Simulation summary

B3LYP predicts that orthorhombic Pb3CdTe4 (Imma) ((100)-plane biaxial strain: -2.4%) has a calculated smallest direct gap of 1.534 eV.

DFT-PBEsol predicts that an atomically thin sheet of AsSbSTe2 (remark: doubtful) has an ionization potential of 4.6 eV.

DFT-PBE gives Mg4S2SeTe (P2/m) a volume of 21 Å³/atom.

MACE-MPA-0 (machine-learned potential) gives orthorhombic SnCSi2O8 (Immm) a formation energy of -1.5 eV/atom.

DFT-PBE gives hexagonal KCo2In9 (P6/mmm) (under 0.5 GPa) a volume of 24 Å³/atom. Experiment gives KCo2In9 (P6/mmm) at ambient pressure a volume of 23.63 Å³/atom (293 K, diffraction).

DFT-PBEsol predicts that Zn2SnGeO6 (R3) has an electron effective mass of 0.20 m_e.

DFT (LDA) gives Mg2Cd2ZnHgTe6 (P1) (C2 order with 50% unlike pairs) a volume of 32 Å³/atom.

DFT-PBE gives orthorhombic MnB12CAs (Ima2) a volume of 8 Å³/atom.

revPBE gives rhombohedral CuGaC2O6 (R-3) an electron effective mass of 0.87 m_e.

PET-OMat-S (machine-learned potential) predicts that MnSe (P63/mmc) has a volume of 19 Å³/atom. As measured, MnSe (P63mc) has a volume of 24.70 Å³/atom (diffraction).

DFT-PBE predicts that L10 PtZn ((001)-plane biaxial strain: -2.4%) (remark: doubtful) has an energy relative to the unstrained cell of 9.058 meV/atom and a mean in-plane stress, positive in tension of -4.856 GPa.

revPBE predicts that HfSn3O8 (P-42m) (at 6 GPa) has a calculated smallest direct gap of 1.454 eV.